First-principles data

When SrZrO3 (Pnma) is measured, a = 4.101 Å (perovskite, on the paper's own axes). We ran BLYP on SrZrO3 [Pnma, No. 62] and found that its lattice parameter a is 5.934 Å, its b is 8.330 Å and its unit-cell edge length c is 5.873 Å.
Experimentally, ZrC (Fm-3m) has a = 4.693 Å (fcc). When B1 ZrC is calculated with HSEsol, the lattice parameter a is 4.666 Å.
Experiment gives CuAlTe2 (I-42d) a = 5.976, c = 11.8 Å (chalcopyrite, 298 K). When chalcopyrite CuAlTe2 is calculated with MS2, the lattice parameter a is 5.993 Å and the unit-cell edge length c is 11.939 Å.
In the lab, Zn2SiO4 (R-3) shows a = 13.94, c = 9.309 Å (willemite (phenacite type), 298 K, X-ray diffraction). When Zn2SiO4-I is calculated with revPBE, the lattice parameter a is 14.234 Å and the unit-cell edge length c is 9.477 Å.
Measurements on Sn (Fd-3m) find a = 6.46 Å (α). We ran RPBE on diamond cubic Sn and found that its lattice parameter a is 6.732 Å.
When TbVO4 (I41/amd) is measured, a = 7.177, c = 6.329 Å (diffraction). When TbVO4 [I41/amd] is calculated with BLYP, the lattice parameter a is 7.291 Å and the unit-cell edge length c is 6.395 Å.
As measured, Ca3Fe2Si3O12 (Ia-3d) has a = 12.058 Å (diffraction). When Ca3Fe2Si3O12 [Ia-3d, No. 230] is calculated with revTPSS, the lattice parameter a is 12.104 Å.
When Ba3Ho2P4S16 (Pbcn) is measured, a = 19.088, b = 10.248, c = 12.565 Å (293 K, diffraction, on the paper's own axes). We ran PBE on Ba3Ho2P4S16 [Pbcn, No. 60] and found that its lattice parameter a is 19.396 Å, its b is 10.417 Å and its unit-cell edge length c is 12.755 Å.
When CsOH [Cmc21, No. 36] is calculated with r2SCANh, the lattice parameter a is 4.321 Å, the b is 11.410 Å and the unit-cell edge length c is 4.495 Å.
In experiments on Gd3Ga5O12 (Ia-3d), a = 12.383 Å (cubic, single crystal). We ran rVV10 on Gd3Ga5O12 [Ia-3d, No. 230] and found that its lattice parameter a is 12.553 Å.
Experimentally, Hf2InC (P63/mmc) has a = 3.31 Å (powder, X-ray diffraction). When Hf2InC MAX phase [P63/mmc, No. 194] is calculated with AM05, the lattice parameter a is 3.286 Å and the unit-cell edge length c is 14.715 Å.
Experimentally, La5Si3 (I4/mcm) has a = 7.953, c = 14.04 Å (Cr5B3 type). We ran HSE06 on La5Si3 [I4/mcm, No. 140] and found that its lattice parameter a is 8.007 Å and its unit-cell edge length c is 14.072 Å.
We ran optB86b-vdW on Na2CdGe2S6 [Cc, No. 9] and found that its lattice parameter a is 7.266 Å, its b is 12.680 Å, its unit-cell edge length c is 11.600 Å and its interaxial angle β is 98.55 deg.
As measured, Ba2EuSbO6 (Fm-3m) has a = 8.489 Å. We ran PBE on double perovskite Ba2EuSbO6 and found that its lattice parameter a is 8.591 Å.
Measurements on YbB6 (Pm-3m) find a = 4.147 Å (cubic, CsCl type). We ran LAK on YbB6 [Pm-3m] and found that its lattice parameter a is 4.129 Å.
Experiment gives La4FeSb2S10 (Pbcm) a = 15.066, b = 7.59, c = 13.341 Å (293 K, diffraction, on the paper's own axes). We ran BLYP on La4FeSb2S10 [Pbcm] and found that its lattice parameter a is 15.559 Å, its b is 7.913 Å and its unit-cell edge length c is 13.520 Å.
As measured, LaInO3 (Pnma) has a = 5.92, b = 8.2, c = 5.71 Å (polycrystal, 95% dense, powder X-ray diffraction, on the paper's own axes). When orthorhombic LaInO3 [Pnma] is calculated with revPBE+D3, the lattice parameter a is 5.979 Å, the b is 8.278 Å and the unit-cell edge length c is 5.739 Å.
Experimentally, Y2Fe14B (P42/mnm) has a = 8.761, c = 12.032 Å (300 K). We ran HSE06+D3 on Y2Fe14B [P42/mnm, No. 136] and found that its lattice parameter a is 8.750 Å and its unit-cell edge length c is 12.067 Å.
In the lab, ThC (Fm-3m) shows a = 5.342 Å (B1 (NaCl)). When rock-salt ThC [Fm-3m, No. 225] is calculated with HSE06, the lattice parameter a is 5.358 Å.
Measurements on HfAl3 (I4/mmm) find a = 3.989, c = 17.156 Å (ZrAl3 type). When D023 HfAl3 is calculated with r2SCANh, the lattice parameter a is 3.972 Å and the unit-cell edge length c is 17.059 Å.
When BaSm2Ti4O12 [Pm, No. 6] is calculated with revPBE, the lattice parameter a is 12.384 Å, the b is 7.698 Å, the unit-cell edge length c is 23.228 Å and the interaxial angle β is 91.03 deg.
In the lab, Re2P (Pnma) shows a = 5.54, b = 2.939, c = 10.04 Å (diffraction, on the paper's own axes). We ran LDA on Re2P [Pnma] and found that its lattice parameter a is 5.503 Å, its b is 2.912 Å and its unit-cell edge length c is 9.957 Å.
When HoVO4 (I41/amd) is measured, a = 7.122, c = 6.289 Å (tetragonal zircon type, 300 K, powder XRD). When HoVO4 [I41/amd] is calculated with optB86b-vdW, the lattice parameter a is 7.107 Å and the unit-cell edge length c is 6.262 Å.
Experimentally, LaTe3 (Cmcm) has a = 4.404, c = 4.421 Å (single crystal, synchrotron X-ray diffraction, on the paper's own axes). When LaTe3 [Cmcm, No. 63] is calculated with r2SCAN+D4, the lattice parameter a is 4.402 Å, the b is 26.785 Å and the unit-cell edge length c is 4.425 Å.
We ran HSE06+D3 on inverse spinel Fe2TiO4 [Imma, No. 74] (remark: D3 may have made this false) and found that its lattice parameter a is 5.801 Å, its b is 5.909 Å and its unit-cell edge length c is 8.827 Å.
In experiments on V3Sn (Pm-3n), a = 4.98 Å (diffraction). We ran HSEsol on A15 V3Sn [Pm-3n, No. 223] and found that its lattice parameter a is 5.023 Å.
Experiment gives ZrAl2 (P63/mmc) a = 5.282, c = 8.748 Å (Zn2Mg type). When hexagonal Laves phase ZrAl2 is calculated with vdW-DF-cx, the lattice parameter a is 5.268 Å and the unit-cell edge length c is 8.718 Å.
Experiment gives IrS2 (Pnma) a = 19.791, b = 3.567, c = 5.624 Å (diffraction, on the paper's own axes). When IrS2 [Pnma, No. 62] is calculated with BEEF-vdW, the lattice parameter a is 20.131 Å, the b is 3.611 Å and the unit-cell edge length c is 5.708 Å.
We ran PBE on CaAlSiN3 [Cc, No. 9] and found that its lattice parameter a is 9.919 Å, its b is 5.691 Å and its unit-cell edge length c is 5.073 Å.
As measured, OsAl2 (I4/mmm) has a = 3.162, c = 8.302 Å (MoSi2 type). We ran PBE+D3 on OsAl2 [I4/mmm] and found that its lattice parameter a is 3.152 Å and its unit-cell edge length c is 8.262 Å.
In the lab, LiGaTe2 (I-42d) shows a = 6.338, c = 11.701 Å (chalcopyrite, 300 K, powder XRD). When chalcopyrite LiGaTe2 is calculated with AM05, the lattice parameter a is 6.365 Å and the unit-cell edge length c is 11.825 Å.
Experimentally, In2BP3O12 (P63/m) has a = 8.17, c = 7.737 Å (293 K, diffraction). When In2BP3O12 [P63/m, No. 176] is calculated with HSEsol, the lattice parameter a is 8.188 Å and the unit-cell edge length c is 7.752 Å.